Computed values

Formula	Symmetry	Theory	Calculated band gap [eV]	lab value
Sn4Se3Te	Pmmm	HSE	0.00	-
2H-SnS2	P-3m1	HSE06+D3(BJ)	2.35	band gap = 2.3 eV (hexagonal)
defect chalcopyrite In2CdTe4	-	vdW-DF3-opt2	0.76	band gap = 1.2 eV (295 K, photocurrent spectroscopy)
orthorhombic Cd2SrGeSi	Fmm2	r²SCAN+SOC	0.00	-